Calculated properties

Formula & Symmetry & Case & Theory & Remark & net spin moment [μB per atom] & measured \\
\hline
VNiSi3 & P2/m & - & r²SCAN & - & 0.37 & - \\
bismuth manganite & C2/c, no. 15 & spins antiparallel between neighbouring (100) planes & TASK & - & 0.20 & BiMnO3 (monoclinic distorted perovskite, C2/c): saturation moment per atom = 0.784 μB (magnetization) \\
thortveitite-type copper pyroarsenate & - & +0.8% uniaxial strain parallel to [001] & GGA-PBEsol & - & 0.16 & - \\
KOsOCl₄ & C2/m, no. 12 & - & MVS & doubtful: the k-mesh, or the interpolation on it, may be too coarse & 0.14 & - \\
MnAl2Ge & Cmcm & spins alternating (001) planes & r²SCAN & - & 0.00 & - \\
MnZn & P4/mmm, no. 123 & - & r²SCAN & doubtful & 1.88 & - \\
Hf₂FeAl & P4/mmm, no. 123 & - & LDA & - & 0.21 & - \\
Fe₃SnSe₂ & P6₃/mmc, no. 194 & - & rVV10 & - & 1.11 & - \\
PtPd2Ni4 & R3m & spins alternating (11-20) planes & GGA-PBEsol & - & 0.00 & - \\
rutile vanadium dioxide & P4₂/mnm, no. 136 & -1.5% uniaxial strain parallel to [110] & HSE & - & 0.33 & - \\
Ba₃HfMn₂O₉ & P3̄m1, no. 164 & strained +1.5% in shear between [0001] and [112̄0] & HSE & - & 0.00 & - \\
Co2BiCu2In & P3m1 & - & GGA-PBEsol & - & 0.12 & - \\
Ni3PtAg5 & Imm2 & spins alternating (100) planes & vdW-DF-C09 & doubtful: a label or description may not fit the structure that was computed & 0.00 & - \\
GaCoF₆ & R3̄, no. 148 & keeping the CrCoF₆ lattice & WC & - & 0.50 & - \\
FeCo2PtN & P4/mmm & +2% biaxial strain in the (001) plane & HSE & - & 1.42 & - \\
Hf8FeCoZn2 & I4/mmm & - & GGA-PBEsol & - & 0.08 & - \\
Ca2AlCrF10 & P-1 & - & AM05 & - & 0.21 & - \\
Lu₂Co₂O₃Se₂ & I4/mmm, no. 139 & - & TM & not the ground state & 0.54 & - \\
Mn₂C & Pnnm, no. 58 & - & r2SCAN+SOC & - & 1.50 & - \\
D019 Ni₃In & - & at p = 16 GPa & GGA-PBEsol & - & 0.10 & - \\
MnAu₃In & P2₁/m, no. 11 & - & GGA-PBEsol & - & 0.81 & - \\
CsRbMgCrH₆ & P3m1, no. 156 & ferromagnetic & r2SCAN+rVV10 & - & 0.20 & - \\
Co₂NiAg₃ & P3m1, no. 156 & under biaxial strain of +1% in the (0001) plane & GGA-PBEsol & - & 0.68 & - \\
Mn₂CoS₂O₄ & Cm, no. 8 & - & PBEsol+SOC & - & 0.58 & - \\
LaNiO2 & P4/mmm & - & HSEsol & - & 0.24 & - \\
NbZrVS6 & P3m1 & - & r2SCAN+rVV10 & - & 0.12 & - \\
VTi₂S₂Se₄ & P3m1, no. 156 & - & v2-sregTM & - & 0.11 & - \\
Mn₂IrCo₂PdGa₂ & P4̄m2, no. 115 & under biaxial strain of +1.2% in the (001) plane & GGA-PBEsol & - & 1.13 & - \\
Pd2CoNi4 & Imm2 & - & r²SCAN & - & 0.82 & - \\
L12 Fe₃Ga & - & ε = +2% along [110], all other strain components zero & r²SCAN & - & 1.83 & - \\
V₂Pt₂Se₇Te & P3m1, no. 156 & spins antiparallel between neighbouring (101̄0) planes & r2SCAN+D3(BJ) & - & 0.00 & - \\
LaMnGe & P4/nmm, no. 129 & +2% uniaxial strain parallel to [001] & r2SCAN+SOC & - & 1.01 & - \\